DFT results

In3GaP4 [P-43m], Cd substitutional on Ga by a hydrogen-like model (on r²SCAN's band mass) (remark: a hydrogen-like estimate) → acceptor CTL w.r.t. VBM 0.05 eV, depth of the deepest CTL from the closest band edge 0.05 eV
Na2SnSe3 [P2_1/c] by HSE → magnetic moment per atom 0.00 μ_B/atom
franklinite (ZnFe2O4) by r²SCAN+rVV10 → largest atom-resolved magnetic moment 3.89 μB, μ0M 0.00 T, energy of the lowest non-ferromagnetic order relative to the ferromagnetic state -37 meV per magnetic atom; vs experiment: ordered moment = 3 μB (single crystal, for Fe, 6 K, single-crystal neutron diffraction); ZnFe2O4 (cubic spinel, Fd-3m): saturation magnetisation = 0.289 T (film, nanostructure, 298 K, as-sputtered in 27 mTorr O2, nanocrystalline, cation-disordered)
InGeSe3 [R-3] by the study of doping limits (r²SCAN+rVV10, against HSE06's band edges) → p-type pinning energy relative to the VBM 0.10 eV, E_CBM − E_pin for n-type doping -0.42 eV
Mn3TeO6 [R-3], neutral Mn vacancy, Mn-rich by r²SCAN+U → formation energy 4.42 eV
Hf3ZnN [Cmcm], (010) surface plane by r²SCAN → surface energy 2.20 J m⁻²
Cu3BS4 [I-42m] by r²SCAN → magnetic moment per atom 0.00 μ_B/atom
LaRhI [P-3m1], (0001) surface plane by r²SCAN+rVV10 → E_vac − E_VBM 4.83 eV
SrCaO2 [R-3m] by r²SCAN → magnetic moment per atom 0.00 μ_B/atom
MgHgCd2Se4 [I-42m] by HSE → calculated direct band gap 1.61 eV
BaSn3S4 [Cm] by r²SCAN+rVV10 → total (electronic + ionic) dielectric constant ε0 for screening of a point charge 26.4
diaspore-type ScO(OH), (100) surface plane by r²SCAN+rVV10 → surface energy 1.00 J m⁻²
Ba2CaBi2 [Cmc2_1] by r²SCAN+rVV10 → ρ 5.61 g/cm3, decomposition energy ΔEd (compound minus competing phases) 1 meV atom⁻¹, cohesive energy per atom 3.51 eV atom⁻¹
K2Zn3O4 [C2/c] by r²SCAN → enthalpy of formation -1.59 eV atom⁻¹
Bi2In3S7 [C2/m] by HSE → calculated bandgap energy 1.73 eV
ScPt2Si [Cmcm], (112) surface plane by the study of adsorption in HSE06+D4 (starting from r²SCAN's structures) → energy of adsorption of CO from the D4-corrected HSE06 hybrid functional -1.72 eV
Ag3CuS2 [I4_1/a] by HSE → calculated direct band gap 1.91 eV, calculated electronic band gap Eg with SOC included 1.89 eV, ρ 6.28 g/cm3, decomposition energy ΔEd (compound minus competing phases) 15 meV atom⁻¹; vs experiment: Ag3CuS2 (jalpaite, I41/amd): density = 6.82 g/cm³; Ag3CuS2 (room-temperature tetragonal, I41/amd): band gap = 1.05 eV (powder, 300 K, diffuse reflectance)
Ba2TiO4 [P21/c], interstitial O by r²SCAN, against HSE06's band edges → donor depth below Ec 4.94 eV, acceptor CTL w.r.t. VBM 2.49 eV, depth of the deepest CTL from the closest band edge 2.49 eV
TaNbO4 [P2_1/c] by HSE → volume 11.6 A^3/atom
Tm5Ir4Ge10 [P4/mbm] by r²SCAN → bulk elastic modulus 132 GPa
Ba3Ga2N4 [Pnna], (110) surface plane by r²SCAN → surface energy 0.82 J m⁻²
Th4As3Se [Pmmm] by r²SCAN+rVV10 → enthalpy of formation -1.65 eV atom⁻¹
NaAsS2 [R-3] by HSE → calculated bandgap energy 3.21 eV; vs experiment: NaAsS2 (P21/c): band gap = 2.23 eV
SrRh2B2 [Fddd], temperature: 1600 by PET-MAD corrected by r²SCAN → difference between the highest and lowest linear thermal expansion coefficients along the crystallographic axes over 300–1600 K, from molecular dynamics with a DFT-corrected machine-learning potential 8.4 ×10⁻⁶ K⁻¹